Relaxed structures from a DFT study of N on O's site in WO3 (P21/c)

They can include metastable forms and reference structures, such as a clean host or a free molecule. Learned potentials proposed many of the starting structures, and made any amorphous part.

A periodic cell (NO47W16, charge +2, atomic moments summing to 0.8 μB), relaxed in r2SCAN with forces of up to 0.27 eV/Å left:
64
Lattice="0 -10.3897 0 10.5708 0 0.0118 5.0934 -5.1948 7.7434" pbc="T T T"
O 3.912 -6.936 0.079
O 9.317 -6.775 0.082
O 4.033 -1.569 0.071
O 7.791 -10.593 1.568
O 10.305 -10.227 1.627
O 2.424 -5.358 1.631
W 1.253 -3.965 1.632
O 2.452 -10.521 1.734
W 1.214 -9.182 1.673
W 6.593 -9.197 1.663
O 5.024 -5.022 1.666
O 10.325 -4.985 1.742
W 6.509 -3.984 1.714
O 5.092 -10.205 1.761
O 7.734 -5.335 1.768
W 3.926 -6.634 2.038
O 2.746 -2.755 2.148
O 10.675 -2.337 2.091
W 3.922 -11.765 2.234
O 8.07 -7.972 2.171
O 5.444 -7.586 2.188
O 10.753 -7.598 2.216
W 9.225 -6.563 2.24
O 5.444 -2.412 2.227
W 9.182 -11.737 2.35
O 2.773 -7.967 2.251
O 8.038 -2.723 2.276
O 6.627 -9.423 3.829
O 3.855 -6.015 3.844
O 11.802 -4.144 3.822
O 3.866 -11.397 3.945
O 11.809 -9.397 3.887
O 6.464 -4.27 3.894
O 9.199 -11.251 4.025
O 9.183 -6.191 3.953
O 4.996 -7.903 5.398
O 10.146 -13.196 5.539
O 7.586 -12.739 5.494
W 6.449 -8.95 5.518
W 11.691 -3.738 5.527
O 4.937 -13.223 5.637
O 12.866 -12.755 5.62
W 11.693 -9.187 5.625
O 10.293 -7.992 5.623
O 7.674 -7.606 5.61
W 6.525 -3.82 5.584
W 3.913 -6.184 5.659
N 13.02 -7.65 5.911
O 5.369 -10.553 6.01
O 10.699 -5.385 6.045
O 13.309 -4.912 6.043
W 9.055 -11.612 6.109
W 14.477 -11.639 6.107
O 13.252 -10.225 6.076
W 9.191 -6.412 6.101
O 8.012 -4.973 6.057
O 10.648 -10.681 6.156
O 7.983 -10.2 6.164
O 5.438 -5.421 6.212
O 13.632 -7.369 7.05
O 11.647 -13.957 7.709
O 6.465 -13.927 7.728
O 6.344 -8.758 7.663
O 11.648 -8.826 7.747

A periodic cell (NO47W16, charge +5), relaxed in r2SCAN with forces of up to 0.87 eV/Å left:
64
Lattice="0 -10.3897 0 10.5708 0 0.0118 5.0934 -5.1948 7.7434" pbc="T T T"
O 9.298 -6.79 0.01
O 6.848 -3.357 0.075
O 2.497 -10.474 1.629
O 5.113 -10.234 1.631
O 10.362 -10.213 1.575
W 6.517 -9.095 1.595
O 5.147 -4.996 1.577
W 1.182 -3.849 1.606
O 7.798 -10.557 1.658
W 1.228 -9.209 1.708
O 2.513 -5.286 1.709
O 7.81 -5.257 1.739
O 10.398 -5.03 1.66
O 10.606 -2.332 1.938
O 5.428 -7.571 2.008
W 3.84 -6.549 1.958
O 8.059 -7.945 2.136
O 2.714 -2.694 2.136
W 3.965 -11.771 2.182
O 10.772 -7.612 2.186
W 9.248 -6.583 2.205
W 6.528 -4.081 2.233
O 5.468 -2.44 2.192
W 9.095 -11.701 2.345
O 2.783 -7.916 2.306
O 8.024 -2.718 2.546
O 11.761 -9.544 3.795
O 6.462 -9.349 3.797
O 4.102 -6.008 3.832
O 11.724 -4.118 3.771
O 3.902 -11.363 3.878
O 9.191 -6.21 3.916
O 9.3 -11.173 4.001
O 6.398 -4.431 3.979
O 7.606 -12.766 5.392
O 10.198 -13.134 5.55
O 12.932 -12.832 5.547
W 11.68 -9.316 5.526
W 6.411 -8.981 5.497
O 4.777 -7.991 5.536
O 7.617 -7.627 5.529
W 11.708 -3.774 5.484
O 4.973 -13.221 5.568
O 10.439 -7.967 5.58
W 4.006 -6.258 5.598
W 6.57 -14.161 5.846
O 13.097 -5.269 5.863
W 14.492 -11.681 6.042
W 9.029 -11.629 6.024
O 5.365 -10.578 5.994
O 7.937 -10.215 6.02
O 13.277 -10.168 5.98
W 9.192 -6.484 6.044
O 10.542 -5.316 6.037
O 7.904 -5.038 6.05
O 10.651 -10.629 6.199
O 5.289 -5.343 6.333
N 12.722 -7.978 7.018
O 13.651 -7.26 7.404
O 11.738 -13.999 7.624
O 6.393 -8.776 7.625
O 6.508 -13.824 7.687
O 8.926 -12.068 7.747
O 9.109 -6.852 7.743

A periodic cell (NO47W16, charge +4, atomic moments summing to 0.8 μB), relaxed in r2SCAN with forces of up to 0.30 eV/Å left:
64
Lattice="0 -10.3897 0 10.5708 0 0.0118 5.0934 -5.1948 7.7434" pbc="T T T"
O 9.347 -6.658 0.092
O 4.078 -1.486 0.084
O 9.175 -1.822 0.166
O 10.363 -10.245 1.549
W 3.973 -6.724 1.506
W 6.623 -9.162 1.641
O 2.557 -5.372 1.624
O 5.045 -5.038 1.597
O 7.778 -10.548 1.697
W 1.187 -9.112 1.673
W 1.361 -3.981 1.681
W 6.457 -3.912 1.707
O 2.485 -10.487 1.811
O 5.112 -10.166 1.814
O 7.775 -5.272 1.851
O 10.441 -5.011 1.865
O 8.083 -7.934 2.104
O 5.491 -7.514 2.079
O 2.811 -2.74 2.104
W 9.25 -1.441 2.148
W 3.9 -11.664 2.243
O 2.855 -7.938 2.189
O 10.754 -7.618 2.197
W 9.176 -6.485 2.245
O 5.478 -2.4 2.213
O 10.756 -2.395 2.254
O 8.065 -2.74 2.368
O 9.224 -11.144 3.907
O 11.684 -9.529 3.924
O 6.573 -9.245 3.861
O 6.347 -4.354 3.932
O 12 -4.147 3.85
O 3.889 -11.414 3.975
O 9.189 -6.281 3.985
O 12.457 -6.781 4.117
N 12.788 -7.332 5.07
O 7.57 -12.744 5.32
O 10.235 -13.169 5.363
O 4.807 -7.808 5.367
W 11.738 -3.72 5.536
W 6.395 -8.887 5.551
W 6.588 -3.943 5.605
O 5.002 -13.183 5.726
O 12.925 -12.721 5.701
W 8.938 -11.583 5.663
W 11.675 -9.413 5.673
O 10.339 -8.016 5.739
O 7.604 -7.545 5.712
O 5.366 -10.475 5.977
O 10.712 -5.368 5.985
O 13.388 -5.083 5.986
O 8.057 -4.943 5.998
W 14.549 -11.695 6.1
O 7.958 -10.16 6.053
O 13.326 -10.053 6.051
W 9.298 -6.5 6.099
O 10.641 -10.777 6.205
W 14.582 -6.363 6.31
O 5.494 -5.414 6.379
O 8.992 -12.319 7.527
O 11.689 -14.033 7.653
O 6.524 -13.905 7.723
O 6.304 -8.757 7.714
O 11.791 -8.748 7.746

A periodic cell (NO47W16, charge +7), relaxed in r2SCAN with forces of up to 0.36 eV/Å left:
64
Lattice="0 -10.3897 0 10.5708 0 0.0118 5.0934 -5.1948 7.7434" pbc="T T T"
O 4.033 -6.857 0.034
O 3.903 -1.56 0.03
O 7.878 -10.419 1.635
W 6.566 -9.166 1.632
O 7.81 -5.134 1.612
W 1.278 -3.969 1.623
W 6.501 -3.777 1.595
O 2.538 -10.323 1.737
O 10.469 -10.272 1.74
W 1.189 -8.952 1.663
O 2.624 -5.206 1.687
O 5.174 -5.073 1.712
O 5.151 -10.319 1.761
O 10.438 -5.112 1.756
O 7.89 -7.808 2.092
O 2.596 -2.607 2.138
O 7.902 -2.596 2.108
O 5.271 -2.476 2.142
W 9.267 -11.702 2.226
W 3.783 -11.616 2.238
O 2.662 -7.755 2.157
O 5.347 -7.69 2.225
O 10.556 -7.633 2.237
W 9.071 -6.434 2.223
O 10.621 -2.527 2.194
W 3.982 -6.524 2.281
O 6.585 -4.167 3.824
O 11.864 -4.246 3.85
O 9.18 -11.36 3.924
O 6.596 -9.391 3.868
O 8.962 -6.11 3.929
O 3.792 -11.336 3.972
O 11.895 -9.212 3.97
O 3.887 -6.256 4.059
O 10.135 -13.286 5.513
O 9.983 -8.059 5.482
W 6.576 -3.811 5.514
O 4.853 -13.367 5.552
O 12.806 -12.738 5.649
O 7.494 -12.625 5.551
W 6.605 -9.381 5.611
W 11.37 -9.12 5.635
O 4.472 -8.305 5.614
W 11.63 -4.046 5.558
O 7.38 -7.517 5.697
N 13.835 -8.656 5.802
O 5.457 -10.743 5.929
O 10.621 -5.506 5.91
W 14.395 -11.95 6.003
O 10.726 -10.73 5.978
O 8.159 -10.149 6.04
O 13.526 -9.854 6.041
W 9.13 -11.855 6.065
W 8.842 -6.499 6.068
W 14.56 -6.184 6.096
O 13.314 -4.927 6.116
O 8.021 -4.839 6.109
O 5.547 -5.399 6.185
O 6.296 -8.847 7.637
O 11.661 -8.618 7.565
O 11.564 -14.018 7.664
O 6.332 -13.821 7.708
O 14.354 -11.951 7.741
O 14.384 -6.811 7.719

A periodic cell (NO47W16, charge +6, atomic moments summing to 0.8 μB), relaxed in r2SCAN with forces of up to 0.28 eV/Å left:
64
Lattice="0 -10.3897 0 10.5708 0 0.0118 5.0934 -5.1948 7.7434" pbc="T T T"
O 3.845 -6.858 0.026
O 9.285 -6.811 0.022
O 4.011 -1.667 0.004
O 6.834 -3.343 0.085
O 2.563 -10.429 1.645
O 5.164 -10.289 1.63
O 10.413 -10.305 1.584
W 6.523 -9.083 1.596
O 5.21 -5.074 1.574
W 1.184 -3.831 1.599
O 7.847 -10.497 1.658
W 1.23 -9.215 1.729
O 2.574 -5.197 1.691
O 7.889 -5.185 1.713
O 10.456 -5.098 1.653
O 5.365 -7.625 2.038
W 3.835 -6.534 1.97
O 10.546 -2.405 1.975
O 7.984 -7.875 2.14
O 2.661 -2.64 2.14
W 3.958 -11.75 2.186
O 10.703 -7.686 2.201
W 9.243 -6.563 2.208
W 6.544 -4.07 2.244
O 5.411 -2.51 2.17
O 2.701 -7.851 2.288
W 9.089 -11.671 2.357
O 7.963 -2.663 2.52
O 11.781 -9.542 3.789
O 6.467 -9.365 3.792
O 4.076 -6.022 3.832
O 11.72 -4.12 3.764
O 3.927 -11.368 3.882
O 9.195 -6.197 3.914
O 9.281 -11.16 4.008
O 6.425 -4.425 3.975
O 7.597 -12.769 5.431
O 12.921 -12.826 5.539
W 11.704 -9.334 5.525
W 6.406 -8.977 5.487
O 4.771 -7.995 5.522
O 7.613 -7.631 5.526
W 11.703 -3.766 5.474
O 4.967 -13.246 5.575
O 10.184 -13.136 5.553
O 10.43 -7.976 5.572
W 3.99 -6.261 5.611
W 6.591 -14.19 5.875
O 13.097 -5.24 5.866
W 9.023 -11.625 6.042
O 5.359 -10.584 6.014
O 7.928 -10.215 6.035
O 13.279 -10.183 5.97
W 9.226 -6.524 6.047
O 10.54 -5.322 6.046
W 14.518 -11.717 6.056
O 7.905 -5.047 6.051
O 10.655 -10.639 6.178
O 5.297 -5.364 6.324
N 12.69 -7.975 7.014
O 13.642 -7.26 7.381
O 11.733 -13.991 7.632
O 6.368 -8.745 7.627
O 6.488 -13.844 7.715

A periodic cell (NO47W16, charge +7), relaxed in r2SCAN with forces of up to 0.77 eV/Å left:
64
Lattice="0 -10.3897 0 10.5708 0 0.0118 5.0934 -5.1948 7.7434" pbc="T T T"
O 4.106 -1.764 0.02
O 9.173 -1.616 0.044
O 9.427 -6.97 0.077
O 3.826 -6.841 0.051
O 6.765 -3.339 0.181
W 1.272 -9.296 1.428
O 10.285 -10.107 1.524
O 2.444 -10.572 1.614
O 5.024 -10.318 1.633
W 6.469 -9.23 1.625
O 7.588 -5.412 1.583
O 5.06 -4.859 1.609
W 1.189 -4.019 1.608
O 2.384 -5.515 1.747
O 10.299 -5.083 1.653
O 7.709 -10.664 1.792
O 5.287 -7.679 1.996
O 10.747 -2.388 2.004
O 8.029 -8.03 2.119
W 8.938 -6.481 2.128
W 4.113 -6.259 2.119
W 6.678 -3.796 2.118
O 2.787 -2.841 2.109
W 3.907 -11.841 2.219
W 9.259 -11.683 2.195
O 10.844 -7.639 2.403
O 8.187 -2.877 2.417
O 5.527 -2.409 2.381
O 2.246 -8.043 2.803
N 11.868 -7.228 3.083
O 6.392 -9.392 3.751
O 9.055 -6.199 3.84
O 6.519 -4.492 3.828
O 11.706 -4.166 3.757
O 3.777 -11.413 3.89
O 9.374 -11.313 3.885
O 4.042 -6.127 3.861
O 7.786 -13.016 5.411
O 5.113 -13.16 5.501
W 6.431 -9.087 5.468
O 10.432 -8.042 5.496
O 7.763 -7.823 5.521
W 11.718 -3.894 5.479
O 10.308 -13.103 5.616
O 13.023 -12.992 5.587
O 5.042 -7.89 5.576
O 13.046 -7.849 5.552
W 6.631 -3.978 5.6
O 7.78 -10.444 5.894
O 13.078 -5.231 5.892
O 5.18 -10.52 5.985
O 10.512 -5.372 5.955
W 14.502 -11.839 6.096
W 9.136 -11.646 6.098
O 13.072 -10.444 6.122
W 9.231 -6.662 6.051
W 14.434 -6.443 6.084
O 7.851 -5.257 6.071
O 10.512 -10.455 6.193
W 11.89 -9.046 6.241
O 5.234 -5.253 6.195
O 6.568 -13.808 7.593
O 6.451 -8.919 7.642
O 11.725 -14.131 7.658

A periodic cell (NO47W16, charge +7), relaxed in r2SCAN with forces of up to 0.42 eV/Å left:
64
Lattice="0 -10.3897 0 10.5708 0 0.0118 5.0934 -5.1948 7.7434" pbc="T T T"
O 4.026 -1.548 0.023
O 6.687 -3.44 0.06
W 1.307 -9.142 1.501
O 7.919 -10.431 1.574
W 6.566 -9.093 1.585
O 7.919 -5.288 1.647
O 2.621 -5.214 1.623
O 5.221 -5.155 1.613
W 1.282 -3.907 1.557
O 2.606 -10.381 1.687
O 5.233 -10.346 1.731
O 10.534 -10.339 1.687
O 10.522 -5.177 1.7
W 6.621 -4.093 1.962
W 9.161 -11.725 2.136
O 8.015 -7.867 2.07
O 5.347 -7.701 2.084
O 2.659 -2.625 2.075
O 10.629 -2.52 2.053
W 3.992 -11.756 2.22
O 2.644 -7.875 2.188
W 9.336 -6.615 2.229
W 3.878 -6.539 2.162
O 7.952 -2.697 2.178
O 5.353 -2.588 2.245
O 10.718 -7.836 2.357
O 6.666 -9.375 3.805
O 6.612 -4.415 3.835
O 11.886 -4.178 3.788
O 3.883 -11.367 3.924
O 9.103 -11.422 3.855
O 9.189 -6.22 3.92
O 3.932 -6.125 3.858
N 9.539 -9.362 5.213
O 4.951 -13.32 5.433
O 10.594 -10.28 5.438
O 4.86 -8.048 5.371
O 12.811 -7.605 5.383
O 10.244 -13.191 5.505
O 7.479 -12.751 5.49
W 6.438 -8.898 5.462
W 11.892 -3.861 5.489
O 12.961 -12.813 5.582
O 7.562 -7.469 5.562
W 6.406 -4.047 5.596
O 10.09 -8.203 5.693
W 9.017 -11.958 5.887
O 5.482 -10.642 5.946
O 8.474 -9.89 5.935
O 10.701 -5.46 5.948
W 4.069 -11.758 6.017
W 14.382 -6.498 5.987
O 5.444 -5.531 6.036
O 13.318 -5.035 6.017
O 13.256 -10.267 6.117
W 12.021 -9.021 6.122
W 9.121 -6.317 6.08
O 8.057 -4.836 6.117
O 11.632 -13.991 7.615
O 6.341 -13.886 7.557
O 9.03 -11.983 7.629
O 6.411 -8.836 7.563
O 14.579 -12.075 7.736
O 14.322 -6.912 7.668

A periodic cell (NO119W40, charge -1), relaxed in r2SCAN with forces of up to 0.14 eV/Å left:
160
Lattice="5.0934 -10.3897 7.7434 -10.3788 -5.1948 -7.7494 5.4774 -10.3897 -7.7316" pbc="T T T"
W -3.654 -14.399 -13.803
N -3.697 -14.541 -11.7
O -1.018 -16.551 -11.568
O -6.285 -11.344 -11.581
W -3.732 -14.218 -10.009
W 1.546 -14.195 -9.952
O 0.012 -18.394 -9.927
O -2.584 -17.99 -9.937
O -5.296 -13.164 -9.895
O 0.03 -13.194 -9.907
O -2.553 -12.764 -9.905
O -7.513 -10.212 -9.465
W -1.081 -21.992 -9.411
O -2.243 -20.59 -9.443
W -1.062 -16.789 -9.398
O -4.831 -15.789 -9.415
O 0.465 -15.799 -9.418
O -2.215 -15.4 -9.435
W -6.31 -11.625 -9.404
W -1.103 -11.615 -9.399
O -4.82 -10.578 -9.412
O -2.22 -10.177 -9.425
O 1.514 -19.147 -7.792
O 1.516 -13.962 -7.786
O -3.769 -8.753 -7.787
O -1.157 -22.392 -7.702
O -1.131 -17.209 -7.689
O -3.768 -13.921 -7.719
O -6.413 -11.991 -7.681
O -1.123 -11.995 -7.677
O 4.14 -12.032 -7.686
O -6.403 -6.83 -7.698
O 2.605 -20.954 -6.051
O -0.084 -20.554 -6.077
W 1.438 -19.56 -6.084
O -0.08 -15.37 -6.063
O 5.202 -15.367 -6.067
W 1.443 -14.372 -6.079
O -2.677 -10.573 -6.051
O -5.363 -10.172 -6.065
O -0.077 -10.164 -6.054
O 5.199 -10.192 -6.095
W -3.84 -9.175 -6.082
W 1.447 -9.171 -6.078
O -7.961 -5.395 -6.081
O -5.367 -4.979 -6.072
O -2.673 -15.769 -6.027
O 2.606 -15.768 -6.045
W -3.841 -14.366 -6.041
O 2.604 -10.573 -6.04
O 2.983 -23.555 -5.589
O 0.359 -23.147 -5.614
O 0.369 -17.963 -5.566
O 0.371 -12.77 -5.564
O 5.651 -12.769 -5.561
O -7.601 -7.978 -5.555
O -4.911 -7.576 -5.563
O 0.365 -7.568 -5.574
W -1.16 -22.161 -5.542
O -2.318 -18.368 -5.548
O 2.968 -18.363 -5.543
W -1.168 -16.968 -5.531
W 4.124 -16.969 -5.531
O -2.312 -13.165 -5.509
O 2.962 -13.176 -5.536
O -4.922 -12.767 -5.52
W -6.449 -11.773 -5.537
W -1.158 -11.77 -5.533
W 4.118 -11.779 -5.532
O -2.317 -7.976 -5.548
O 2.961 -7.97 -5.543
W -6.444 -6.584 -5.541
W -1.166 -6.575 -5.536
O 1.399 -19.805 -3.921
O -3.884 -14.621 -3.877
O 1.394 -14.614 -3.92
O 6.672 -14.598 -3.914
O -3.888 -9.423 -3.927
O 1.4 -9.402 -3.921
O -3.897 -4.223 -3.93
O 4.077 -21.743 -3.835
O -1.201 -16.557 -3.82
O 4.085 -16.549 -3.823
O 4.084 -11.354 -3.826
O -6.514 -11.346 -3.83
O -1.191 -11.341 -3.825
O -1.208 -6.164 -3.828
W 1.36 -19.384 -2.213
W 6.625 -19.419 -2.209
O -0.169 -18.389 -2.181
O 5.112 -18.388 -2.174
O -2.763 -17.995 -2.205
O 2.51 -17.981 -2.203
O 7.796 -18.017 -2.182
W -3.93 -14.179 -2.169
W 1.357 -14.192 -2.213
W 6.635 -14.188 -2.204
O -5.462 -13.185 -2.18
O -0.174 -13.196 -2.184
O 5.104 -13.19 -2.17
O -2.764 -12.791 -2.201
O 2.508 -12.796 -2.199
W -3.941 -9.003 -2.219
W 1.355 -8.988 -2.212
O -0.188 -8.008 -2.181
O -2.781 -7.609 -2.204
O 2.497 -7.59 -2.187
W 1.384 -3.824 -2.213
O -0.153 -2.81 -2.163
O -2.762 -2.428 -2.209
O 5.544 -20.989 -1.704
O 8.149 -20.616 -1.697
W -1.25 -16.793 -1.662
W 4.036 -16.794 -1.662
O -5.021 -15.791 -1.658
O 0.272 -15.793 -1.679
O 5.551 -15.785 -1.673
O -2.409 -15.4 -1.677
O 2.871 -15.396 -1.698
W -1.246 -11.59 -1.673
W 4.036 -11.588 -1.657
O -5.034 -10.596 -1.691
O 0.276 -10.592 -1.682
O -2.42 -10.204 -1.7
O 2.867 -10.196 -1.702
W -1.254 -6.407 -1.665
O 0.263 -5.407 -1.682
O -2.422 -5.019 -1.698
O 1.32 -13.96 -0.053
O -3.952 -13.942 -0.062
O 1.332 -8.758 -0.052
O 6.611 -19.161 -0.045
O 3.956 -17.204 0.046
O 6.602 -13.945 -0.044
O -1.311 -12.002 0.034
O -1.328 -6.822 0.044
O 1.335 -3.568 -0.048
O 3.954 -12.005 0.052
O 2.411 -15.765 1.692
O 7.692 -15.762 1.687
O 5.006 -15.363 1.675
W 1.248 -14.365 1.658
W 6.533 -14.37 1.662
O 2.414 -10.57 1.696
O -0.271 -10.166 1.656
O 5.011 -10.176 1.704
W 1.251 -9.175 1.655
O 2.408 -5.374 1.7
W 1.249 -3.981 1.657
O 2.774 -13.171 2.189
O 0.183 -12.766 2.165
O 5.462 -12.768 2.178
W -1.356 -11.772 2.192
W 3.933 -11.772 2.213
O 2.776 -7.974 2.19
O 0.179 -7.571 2.168
O 6.491 -14.609 3.816
O 1.199 -9.415 3.807
O 3.891 -11.371 3.924
W 3.853 -11.613 6.082

A periodic cell (NO119W40, charge +1, atomic moments summing to 1.4 μB), relaxed in r2SCAN:
160
Lattice="5.0934 -10.3897 7.7434 -10.3788 -5.1948 -7.7494 5.4774 -10.3897 -7.7316" pbc="T T T"
W -3.647 -14.387 -13.847
N -3.686 -14.557 -11.652
O -1.013 -16.575 -11.565
O -6.284 -11.395 -11.557
O 0.016 -18.406 -9.895
O -2.591 -17.999 -9.937
W 1.542 -14.192 -9.95
O -5.267 -13.228 -9.87
O 0.006 -13.203 -9.914
O -2.605 -12.794 -9.892
W -3.737 -14.161 -9.633
O -4.823 -15.808 -9.457
O -2.233 -15.409 -9.471
W -1.065 -21.97 -9.398
O -2.219 -20.582 -9.428
W -1.042 -16.831 -9.412
O 0.451 -15.797 -9.421
W -6.363 -11.572 -9.41
W -1.028 -11.58 -9.4
O -4.817 -10.608 -9.437
O -7.505 -10.185 -9.432
O -2.207 -10.202 -9.45
O 1.526 -19.177 -7.786
O 1.509 -13.976 -7.791
O -3.762 -8.784 -7.796
O -1.127 -22.397 -7.693
O -1.149 -17.19 -7.696
O -3.753 -13.959 -7.712
O -6.406 -12.008 -7.705
O -1.135 -12.014 -7.697
O 4.151 -12.005 -7.688
O -6.422 -6.818 -7.698
O -0.069 -20.581 -6.052
W 1.461 -19.588 -6.079
O -0.092 -15.379 -6.065
O 5.2 -15.378 -6.057
W 1.437 -14.389 -6.084
O -5.361 -10.182 -6.067
O -0.073 -10.181 -6.073
O 5.213 -10.183 -6.051
W -3.832 -9.193 -6.089
W 1.448 -9.18 -6.083
O -7.972 -5.388 -6.052
O -5.376 -4.995 -6.073
O 2.616 -20.982 -6.041
O -2.691 -15.776 -6.003
O 2.598 -15.78 -6.04
O -2.674 -10.586 -6.044
O 2.611 -10.576 -6.044
W -3.847 -14.401 -5.925
O 2.966 -23.578 -5.554
O 0.372 -23.181 -5.572
O -2.315 -18.372 -5.554
O 2.969 -18.378 -5.55
O 0.378 -17.979 -5.577
O 0.375 -12.778 -5.573
O 5.648 -12.778 -5.561
O -7.608 -7.985 -5.562
O -2.316 -7.987 -5.554
O -4.914 -7.589 -5.575
O 0.371 -7.584 -5.569
W -1.157 -22.173 -5.531
W -1.142 -16.994 -5.527
W 4.125 -16.98 -5.528
O -2.309 -13.173 -5.516
O 2.963 -13.188 -5.549
O -4.922 -12.769 -5.548
W -6.455 -11.77 -5.536
W -1.148 -11.778 -5.528
W 4.11 -11.794 -5.532
O 2.972 -7.981 -5.548
W -6.439 -6.605 -5.542
W -1.158 -6.592 -5.533
O 1.402 -19.802 -3.921
O -3.89 -14.613 -3.909
O 1.389 -14.613 -3.918
O 6.676 -14.612 -3.915
O -3.889 -9.416 -3.923
O 1.397 -9.407 -3.918
O -3.895 -4.221 -3.925
O 4.076 -21.784 -3.808
O -1.19 -16.578 -3.821
O 4.081 -16.569 -3.821
O -6.504 -11.355 -3.829
O -1.177 -11.356 -3.822
O 4.071 -11.374 -3.824
O -1.203 -6.178 -3.825
W 1.356 -19.393 -2.212
W 6.649 -19.372 -2.204
O -0.174 -18.401 -2.169
O 5.109 -18.399 -2.167
O -2.784 -17.991 -2.192
O 2.511 -17.995 -2.189
O 7.797 -17.978 -2.189
W -3.934 -14.172 -2.17
W 1.345 -14.216 -2.209
W 6.626 -14.196 -2.208
O -5.462 -13.198 -2.188
O -0.177 -13.203 -2.175
O 5.099 -13.208 -2.17
O -2.773 -12.794 -2.209
O 2.504 -12.804 -2.182
W -3.91 -9.016 -2.215
W 1.353 -8.99 -2.211
O -0.178 -8.005 -2.172
O -2.777 -7.606 -2.2
O 2.509 -7.595 -2.188
W 1.333 -3.793 -2.208
O -0.192 -2.809 -2.182
O -2.786 -2.405 -2.193
O 5.58 -20.988 -1.658
O 8.163 -20.579 -1.689
W -1.258 -16.801 -1.664
W 4.032 -16.797 -1.658
O -5.014 -15.8 -1.693
O 0.274 -15.801 -1.681
O 5.56 -15.803 -1.678
O -2.407 -15.4 -1.708
O 2.874 -15.398 -1.7
W -1.23 -11.601 -1.664
W 4.005 -11.612 -1.669
O -5.007 -10.605 -1.69
O 0.282 -10.6 -1.673
O -2.406 -10.206 -1.711
O 2.871 -10.199 -1.701
W -1.254 -6.399 -1.667
O 0.273 -5.405 -1.682
O -2.42 -5.009 -1.709
O -3.958 -13.957 -0.099
O 1.308 -3.571 -0.051
O 6.619 -19.151 -0.045
O 3.96 -17.205 0.049
O 1.319 -13.976 -0.048
O 6.608 -13.974 -0.04
O -1.321 -12.014 0.041
O 3.967 -11.988 0.047
O 1.323 -8.778 -0.047
O -1.328 -6.812 0.04
O 2.41 -15.783 1.696
O 7.708 -15.771 1.719
O 5.016 -15.381 1.685
W 1.244 -14.398 1.656
W 6.537 -14.381 1.667
O 2.419 -10.58 1.698
O -0.266 -10.193 1.691
O 5.014 -10.174 1.719
W 1.255 -9.184 1.661
O 2.412 -5.378 1.687
W 1.242 -3.986 1.656
O 2.77 -13.191 2.189
O 0.175 -12.788 2.171
O 5.456 -12.777 2.168
W -1.346 -11.792 2.209
W 3.915 -11.8 2.213
O 2.772 -7.977 2.187
O 0.173 -7.587 2.165
O 6.486 -14.602 3.83
O 1.21 -9.409 3.823
O 3.88 -11.378 3.919
W 3.836 -11.588 6.079
